B3LYP run on rutile nickel fluoride (space group P4_2/mnm), biaxial ε∥ = +2.4%, (001) plane finished: magnetic moment per atom = 0.0 μB/atom
r2SCAN+SOC run on wurtzite InN (space group P63mc) (remark: doubtful: so small a gap may close between the k-points) finished: calculated bandgap energy = 0.0 eV; vs lab value: band gap = 0.69 eV
r²SCAN run on B2CaCo2O7 (space group R3c) finished: calculated gap between occupied and unoccupied bands at the sampled k-points (may overestimate the band gap, reported as 0 below 0.1 eV) = 0.00 eV
SevenNet-0+D3(BJ) (machine-learned potential) run on LaY2LuO6 (space group P3m1), +1.5% uniaxial strain along [0001] finished: energy difference ΔE with respect to the unstrained lattice = 1.031 meV per atom, uniaxial stress (+ tensile, − compressive) = 1.576 GPa
PBE0@PBE run on Ge2N4Si (space group Cc), +1.5% equibiaxial strain in (001), other strain components zero finished: calculated smallest direct gap = 4.563 eV
GGA-PBE run on BeSiCTe, sheet (remark: doubtful) finished: ionization potential = 4.8 eV
DFT-LDA run on NbRuS4 (space group P-6m2) finished: electronic density of states near the Fermi level (within about 0.2 eV) = 0.664 states/eV per atom
RPBE run on Al2KO6Ta (space group P4mm) finished: cell volume per atom = 12 Å³/atom
r²SCAN run on CoNiGeSi (space group Pmn21), -3.6% biaxial strain in the (001) plane finished: calculated bandgap energy = 0.0 eV
GGA-PBE run on Al9FeMn2Tb (space group C2/m) finished: cell volume per atom = 15 Å³/atom
GGA-PBE run on MnCoPd3Ni3 (space group P4mm), -1% uniaxial strain along [001] finished: mean transverse strain ε_trans = 0.393 %
WC+SOC run on Ge3Sn4 (space group C2/m) finished: electronic density of states near the Fermi level (within about 0.2 eV) = 0.483 states/eV per atom
MACE-MPA-0 (machine-learned potential) run on Co2NiPtSi4 (space group Pm) finished: ΔHf = -0.6 eV/atom
GGA-PBE run on Cs3NbO8 (space group I-42m), fixed Rb3NbO8 cell finished: calculated bandgap energy = 3.0 eV
CHGNet 0.3.0 (machine-learned potential) run on gallium(II) sulfide, two-dimensional crystal, biaxial strain ε∥ = -3% finished: energy difference ΔE with respect to the unstrained lattice = 12.11 meV per atom, average in-plane stress (tensile positive) = -2.655 N/m
PET-OMat-S+D3(BJ) (machine-learned potential) run on S3Se5Sn4 (space group Cm), ordered Cm structure with 46% unlike-atom pairs finished: cell volume per atom = 25 Å³/atom
GGA-PBE run on O8PbSi2Sn (space group Pmmm) finished: volumetric mass density = 6.442 g/cm³, mean nearest-neighbour distance = 1.903 Å, a = 3.010 Å, length of lattice vector b = 6.537 Å, c-axis length = 6.682 Å, ⟨dNN⟩ (Pb site, 6-fold coordination) = 2.107 Å
HSE06@PBE run on Bi2OS2 (space group P4/nmm) finished: calculated bandgap energy = 1.2 eV; vs lab value: optical gap = 0.99 eV (from a Tauc plot that assumes a direct transition, at an unstated temperature, by diffuse reflectance, on a powder)
DFT-LDA run on Ni4O8PbTi (space group F-43m), fixed Ni4TiGeO8 cell (remark: doubtful) finished: electronic density of states near the Fermi level (within about 0.4 eV) = 0.393 states/eV per atom, spin polarization near the Fermi level = 18.24 %
WC run on bismuth vanadate (space group P-4m2) finished: electronic density of states near the Fermi level (within about 0.2 eV) = 0.328 states/eV per atom
PBE+D3(BJ) run on tantalum diselenide (space group P6_3/mmc) finished: a = 3.425 Å, c-axis length = 12.69 Å, volumetric mass density = 8.728 g/cm³, mean nearest-neighbour distance = 2.596 Å; vs lab value: a = 3.43, c = 12.71 Å (powder X-ray diffraction), density = 8.66 g/cm³ (2H)
LAK run on GeHf2Si3Ti2 (space group Pm) (remark: doubtful: it includes the strain energy of another functional's geometry) finished: ΔHf = -0.7 eV/atom
optB88-vdW run on Hf3SiO8 (space group C2/m) finished: harmonic average of the effective mass of holes over crystal directions = 2.511 m_0
GGA-PBEsol run on AgAuO (space group Cmme), +1.6% [100] uniaxial strain finished: calculated smallest direct gap = 0.578 eV
PBE+U run on Na4O4TlV (space group Pmmn) finished: largest local magnetic moment (spin contribution) = 1.850 Bohr magnetons
revPBE run on AsGa2P2Sb (space group Imm2) finished: electronic density of states near the Fermi level (within about 0.2 eV) = 0.388 states/eV per atom
SCAN run on PbFCl (space group P63/mmc), -0.5% uniaxial strain along [0001] finished: cell volume per atom = 20 Å³/atom; vs lab value: unstrained PbFCl (P4/nmm): volume = 20.32 Å³/atom (diffraction)
r2SCAN+rVV10 run on Bi2GeI2Sb2 (space group R-3m), biaxial ε∥ = -2.4%, (0001) plane (remark: doubtful: the gap is so narrow that the bands may be crossed or inverted) finished: calculated smallest direct gap = 0.135 eV
GGA-PBE run on CdSe5Zn4 (space group I-4m2) finished: harmonic average of the effective mass of holes over crystal directions = 0.202 m_0
GGA-PBEsol run on CoNi2Pd (space group F-43m) finished: volumetric mass density = 9.970 g/cm³, mean nearest-neighbour distance = 2.482 Å, a = 5.732 Å, ⟨dNN⟩ (Pd site, 8-fold coordination) = 2.482 Å
DFT-LDA run on HfSSe (space group P3m1) finished: cell volume per atom = 22 Å³/atom
revPBE run on YCrO3 (space group R3c) (remark: doubtful) finished: electron band mass = 1.12 m_0